formula & space group & measured & theory & volume [Å³/atom] \\
\hline
Li$_3$Hg & P6$_3$/mmc & Li3Hg (Fm-3m): volume = 17.65 Å³/atom (diffraction) & GGA-PBE & 18 \\
Rb$_3$PtSb & Cmcm & - & r2SCAN+rVV10 & 39 \\
lead zirconate & R3c & PbZrO3 (Pbam): volume = 14.25 Å³/atom (300 K, diffraction) & r²SCAN & 15 \\
CaNiZn$_2$ & Cmcm & - & r²SCAN & 18 \\
Th$_2$N$_2$I & I4/mmm & - & r²SCAN & 23 \\
Li$_4$MgSb$_2$ & R-3m & - & r²SCAN & 20 \\
ruthenium arsenide & Pnma & - & r2SCAN+rVV10 & 15 \\
CaGeN$_2$ & P2$_1$2$_1$2$_1$ & - & r²SCAN & 13 \\
Cs2PdCl4F & I4/mmm & - & GGA-PBEsol & 30 \\
Cs$_2$ScInBr$_6$ & Fm-3m & - & r2SCAN+rVV10 & 37 \\
RaSrAs$_2$ & P-6m2 & - & r2SCAN+rVV10 & 35 \\
Ca3Au6Ga5 & Immm & - & r²SCAN & 20 \\
KTl$_2$InF$_6$ & Fm-3m & - & HSE & 19 \\
Rb2PtAs2 & Cmcm & - & r2SCAN+rVV10 & 30 \\
palladium hydride & R3m & PdH (Fm-3m): volume = 8.12 Å³/atom (diffraction) & r²SCAN & 9 \\
AgS & P32 & - & r²SCAN & 21 \\